Computed values

With r2SCAN, we obtain for SrPb₂SnTe₄ [P4/mmm, tetragonal] a mean atomic volume of 35.1 Å3/atom. Calculations on zirconium carbosulfide MAX phase [P6₃/mmc, hexagonal] with r2SCAN yield a mean atomic volume of 15.5 Å3/atom. In experiments on it, the volume is 15.12 Å³/atom (diffraction).